Computed values

ScTiCo2 (space group P4/mmm) | r2SCAN meta-GGA | volume per atom 14 A^3/atom
YSc2Ag (space group Immm) | r2SCAN meta-GGA | volume per atom 25 A^3/atom
La3Ni3Si2 (space group Pnma) | r2SCAN meta-GGA | volume per atom 20 A^3/atom
C12H10Ho2O16 (space group P-1) | r²SCAN+rVV10 | volume per atom 10 A^3/atom; vs expt.: volume = 10.17 Å³/atom (293 K, diffraction)
LaAgGa2Al (space group I-4m2) | r2SCAN meta-GGA | volume per atom 20 A^3/atom
CaPuO4 (space group R-3m) | r²SCAN+U | volume per atom 13 A^3/atom
Cs2AsBr5 (space group I4mm) | r²SCAN+rVV10 | volume per atom 38 A^3/atom
Na6CaCl8 (space group Fm-3m) | r2SCAN meta-GGA | volume per atom 24 A^3/atom
Ni6Pt5Cu (space group Immm) | r2SCAN meta-GGA | volume per atom 13 A^3/atom
BaMg4In2 (space group R-3m) | r2SCAN meta-GGA | volume per atom 28 A^3/atom
C15H11NO3 (space group P-1) | r²SCAN+rVV10 | volume per atom 9 A^3/atom
Zr4FePt (space group P4/mcc) | r2SCAN meta-GGA | volume per atom 20 A^3/atom
TiSnSb (space group Fddd) | r2SCAN meta-GGA | volume per atom 22 A^3/atom; vs expt.: volume = 21.56 Å³/atom (diffraction)
C6H12Cl4Hg2N4 (space group Fddd) | r²SCAN+rVV10 | volume per atom 11 A^3/atom; vs expt.: volume = 11.42 Å³/atom (123 K, diffraction)
Pd2AuSn2 (space group P-3m1) | r2SCAN meta-GGA | volume per atom 20 A^3/atom
Ti3TaRh4 (space group Pmma) | r2SCAN meta-GGA | volume per atom 15 A^3/atom
Ba5InBr5 (space group C2/m) | r²SCAN+rVV10 | volume per atom 42 A^3/atom
α-Rb2Al2O(BO3)2 | r2SCAN meta-GGA | volume per atom 15 A^3/atom; vs expt.: volume = 14.91 Å³/atom (293 K, diffraction)
Sc10Ge3Sb3 (space group P-62m) | r2SCAN meta-GGA | volume per atom 21 A^3/atom
Ba2YMg2Bi4 (space group C2/m) | r²SCAN+rVV10 | volume per atom 34 A^3/atom
MgAgGa4 (space group F-43m) | r2SCAN meta-GGA | volume per atom 18 A^3/atom
Ir2AgZn9 (space group P4/mmm) | r2SCAN meta-GGA | volume per atom 14 A^3/atom
NaBa3NpO6 (space group R-3c) | r²SCAN+U | volume per atom 18 A^3/atom
Ca3Ce2ThN6 (space group C2/m) | r2SCAN meta-GGA | volume per atom 16 A^3/atom